Computed values

[rev-vdW-DF2] orthorhombic InBN₂ (Pmm2): density = 5.099 g/cm³, mean distance to the nearest neighbour = 1.632 Å, lattice constant a = 5.607 Å, lattice constant b = 6.099 Å, lattice constant c = 5.854 Å, mean distance from the In site to its 3 nearest neighbours = 2.065 Å
[DFT (LDA)] orthorhombic Pb₃SnTi₂O₉ (Cmmm): density = 8.842 g/cm³, mean distance to the nearest neighbour = 2.075 Å, lattice constant a = 5.574 Å, lattice constant b = 16.71 Å, lattice constant c = 3.951 Å, mean distance from the Sn site to its 6 nearest neighbours = 2.018 Å
[DFT (PBEsol)] orthorhombic AuBiMo₂O₆ (Pmm2): density = 8.947 g/cm³, mean distance to the nearest neighbour = 2.053 Å, lattice constant a = 3.594 Å, lattice constant b = 7.570 Å, lattice constant c = 4.733 Å, mean distance from the Mo site to its 5 nearest neighbours = 1.969 Å
[DFT (PBE)] tetragonal WO₃ (P4/ncc): density = 6.774 g/cm³, mean distance to the nearest neighbour = 1.842 Å, lattice constant a = 5.341 Å, lattice constant c = 7.970 Å, shortest distance from W to another atom = 1.769 Å [lab value: a = 5.288, c = 7.863 Å (diffraction); WO3 (P21/c): density 7.16 g/cm³]